Computed values

Experiment gives RuEu2H6 (Fm-3m) a Curie temperature of 28 K (for Eu, of the Eu moments) and a Curie-Weiss temperature of 43 K (magnetic susceptibility). According to r²SCAN+U, RuEu2H6 (space group Fm-3m, no. 225) has a Curie temperature T_C of 42 K, a magnetic transition temperature from mean-field theory (MFT) of 52 K, a paramagnetic Curie temperature θ_p of 52 K, a magnon energy bandwidth of 5.8 meV, a spin stiffness D of 13 meV Å² and an exchange stiffness of 0.68 pJ/m.

At the r2SCAN level, Ru3MnZr4 (space group P4/mmm, no. 123) shows a Curie temperature T_C of 970 K, a magnetic transition temperature from mean-field theory (MFT) of 1340 K, a paramagnetic Curie temperature θ_p of 1340 K and a magnon energy bandwidth of 556 meV.

According to r2SCAN, Ni2CdTeO6 (space group R3, no. 146) has a Curie temperature T_C of 104 K, a magnetic transition temperature from mean-field theory (MFT) of 167 K, a paramagnetic Curie temperature θ_p of -178 K and a magnon energy bandwidth of 45 meV.

According to r2SCAN, FeMo2Nb3 (space group Cmmm, no. 65) has a Curie temperature T_C of 538 K, a magnetic transition temperature from mean-field theory (MFT) of 688 K, a paramagnetic Curie temperature θ_p of 688 K, a magnon energy bandwidth of 456 meV, a spin stiffness D of 1370 meV Å² and an exchange stiffness of 7.7 pJ/m.

According to r2SCAN, Cr2AsO6 (space group P42/mnm, no. 136) has a Curie temperature T_C of 153 K, a magnetic transition temperature from mean-field theory (MFT) of 235 K, a paramagnetic Curie temperature θ_p of 235 K, a magnon energy bandwidth of 95 meV, a spin stiffness D of 87 meV Å² and an exchange stiffness of 2.1 pJ/m.

At the r2SCAN level, IrFr5O6 (space group C2/m, no. 12) shows a Curie temperature T_C of 51 K.

At the r2SCAN level, Bi2CrTi4 (space group I4/mcm, no. 140) shows a Curie temperature T_C of 115 K.

According to r2SCAN, NiTi2 (space group Fd-3m, no. 227) has a Curie temperature T_C of 8.1 K.

At the r2SCAN level, RuCrO4 (space group I41md, no. 109) shows a Curie temperature T_C of 254 K.

At the r2SCAN level, La5Si2Sb2 (space group Cmce, no. 64) shows a Curie temperature T_C of 146 K, a magnetic transition temperature from mean-field theory (MFT) of 224 K, a paramagnetic Curie temperature θ_p of 224 K, a magnon energy bandwidth of 102 meV, a spin stiffness D of 273 meV Å² and an exchange stiffness of 0.86 pJ/m.

According to r2SCAN, CuMn2Ti3 (space group P4/mmm, no. 123) has a Curie temperature T_C of 1180 K, a magnetic transition temperature from mean-field theory (MFT) of 1550 K, a paramagnetic Curie temperature θ_p of 1550 K and a magnon energy bandwidth of 481 meV.

According to r2SCAN, Sn2ZnLa6 (space group P-62m, no. 189) has a Curie temperature T_C of 135 K, a magnetic transition temperature from mean-field theory (MFT) of 189 K, a paramagnetic Curie temperature θ_p of 189 K and a magnon energy bandwidth of 194 meV.

According to r2SCAN, CoLa (space group R-3m, no. 166) has a Curie temperature T_C of 1270 K.

At the r2SCAN level, Mn2CuO5 (space group C2/c, no. 15) shows a Curie temperature T_C of 176 K, a magnetic transition temperature from mean-field theory (MFT) of 290 K, a paramagnetic Curie temperature θ_p of -86 K, a magnon energy bandwidth of 245 meV, a spin stiffness D of 81 meV Å² and an exchange stiffness of 2.1 pJ/m.

According to r2SCAN, Ni2LiAtO6 (space group R3, no. 146) has a Curie temperature T_C of 165 K, a magnetic transition temperature from mean-field theory (MFT) of 228 K, a paramagnetic Curie temperature θ_p of -246 K and a magnon energy bandwidth of 69 meV.

At the r2SCAN level, InRhVTi (space group F-43m, no. 216) shows a Curie temperature T_C of 530 K, a magnetic transition temperature from mean-field theory (MFT) of 710 K, a paramagnetic Curie temperature θ_p of 710 K, a spin stiffness D of 351 meV Å² and an exchange stiffness of 6.6 pJ/m.

According to r2SCAN, Mn3Cr2Ti (space group P4/mmm, no. 123) (remark: may be wrong, to judge by measurements) has a Curie temperature T_C of 2090 K, a magnetic transition temperature from mean-field theory (MFT) of 2710 K, a paramagnetic Curie temperature θ_p of -3230 K, a magnon energy bandwidth of 649 meV, a spin stiffness D of 3950 meV Å² and an exchange stiffness of 48 pJ/m.

At the r2SCAN level, IrZrBa2O6 (space group Fm-3m, no. 225) shows a Curie temperature T_C of 230 K, a spin stiffness D of 600 meV Å² and an exchange stiffness of 1.7 pJ/m.

At the r2SCAN level, ZnFe2Sc6 (space group Immm, no. 71) shows a Curie temperature T_C of 440 K.

At the r2SCAN level, FeNiO3 (space group R3, no. 146) shows a Curie temperature T_C of 438 K and a spin stiffness D of 555 meV Å².

At the r2SCAN level, Ti2CrGe2 (space group P4/mbm) shows a Curie temperature T_C of 512 K, a magnetic transition temperature from mean-field theory (MFT) of 680 K, a paramagnetic Curie temperature θ_p of 680 K and a magnon energy bandwidth of 239 meV.

According to r2SCAN, Cr3LiCl8 (space group R-3m, no. 166) has a Curie temperature T_C of 91 K, a magnetic transition temperature from mean-field theory (MFT) of 115 K, a paramagnetic Curie temperature θ_p of 115 K, a magnon energy bandwidth of 23 meV, a spin stiffness D of 75 meV Å² and an exchange stiffness of 1.3 pJ/m.

At the r2SCAN level, RuMn (space group Pm-3m, no. 221) shows a Curie temperature T_C of 384 K, a magnetic transition temperature from mean-field theory (MFT) of 524 K, a paramagnetic Curie temperature θ_p of 524 K, a spin stiffness D of 252 meV Å² and an exchange stiffness of 12 pJ/m.

According to r2SCAN, Cu2MnCr3O8 (space group R-3m) has a Curie temperature T_C of 56 K, a magnetic transition temperature from mean-field theory (MFT) of 69 K, a paramagnetic Curie temperature θ_p of 68 K, a magnon energy bandwidth of 28 meV, a spin stiffness D of 80 meV Å² and an exchange stiffness of 2.4 pJ/m.